Simulation summary

| Formula | Symmetry | Method | Remark | top zone-centre optical mode [cm^-1] | experiment |
|---|---|---|---|---|---|
| wurtzite ZnS | P63mc | DFT (PBE) | without LO-TO splitting | 322 | ZnS (F-43m): highest zone-centre phonon 278 cm⁻¹ (at 16 K, by Raman scattering) |